Within r2SCAN+rVV10, potassium triborate (space group P2_1/c) is found to have a volume per atom of 11.8 Å3/atom.
Within PBE0, rock-salt VO (space group Fm-3m) (remark: in its own antiferromagnetic order) is found to have a net magnetic moment μ of 0.00 μ_B/atom.
Within RPBE, LaCuOS (space group P4/nmm) is found to have a heat of formation of -1.94 eV per atom.
Experiment gives CuSO4 (Pnma) a formation enthalpy of -184.36 kcal/mol (chalcocyanite). Within revPBE+D3, chalcocyanite (copper(II) sulfate) is found to have a heat of formation of -0.93 eV per atom.
In the lab, IrS2 (Pnma) shows a = 19.791, b = 3.567, c = 5.624 Å (diffraction, on the paper's own axes). IrS2 (space group Pnma) was studied in DFT (r2SCAN), where its a-axis lattice constant equals 19.950 angstrom and its c-axis length equals 5.656 angstrom.
famatinite-type Cu3SbSe4 was studied in DFT-LDA, where its bulk modulus K equals 77 GPa.
Ba2InSbSe5 (space group Cmc2_1) was studied in DFT (r2SCAN), where its cohesive energy per atom equals 3.80 eV per atom.
Experiment gives CsYZnSe3 (Cmcm) a volume of 29.82 Å³/atom (153 K, diffraction). CsYZnSe3 (space group Cmcm) was studied in revPBE, where its volume per atom equals 32.8 Å3/atom.
In experiments on KB6 (Pm-3m), a = 4.232 Å. Within BLYP, potassium hexaboride (space group Pm-3m) is found to have an a-axis lattice constant of 4.244 angstrom.
Within BEEF-vdW, Re4Si7 (space group Cm) is found to have a volume per atom of 13.8 Å3/atom.
In the lab, Na2Ga2GeS6 (Fdd2) shows a = 12.405, b = 22.73, c = 7.274 Å (293 K, diffraction, on the paper's own axes). Na2Ga2GeS6 (space group Fdd2) was studied in r2SCAN+D4, where its a-axis lattice constant equals 12.582 angstrom, its b-axis lattice constant equals 22.486 angstrom and its c-axis length equals 7.223 angstrom.
In experiments on LaOBr (P4/nmm), the band gap is 5.35 eV (powder, diffuse reflectance). Within HISS, lanthanum oxybromide (space group P4/nmm) (r2SCAN-optimized structure) is found to have a calculated minimum vertical gap between the valence and conduction bands of 5.91 eV.
Within vdW-DF-cx, manganese metagermanate (space group Pbca) is found to have a heat of formation of -1.61 eV per atom.
As measured, BaSe (Fm-3m) has a smallest direct gap of 3.66 eV (NaCl structure, 2 K, at X). Within optB86b-vdW, rock-salt BaSe (space group Fm-3m) is found to have a calculated minimum vertical gap between the valence and conduction bands of 2.13 eV.
O'3-NaNiO2 (space group C2/m) was studied in HSE06+D3 (remark: in its own antiferromagnetic order), where its net magnetic moment μ equals 0.00 μ_B/atom.
samarium chromite (space group Pnma) was studied in optB86b-vdW, where its heat of formation equals -2.97 eV per atom.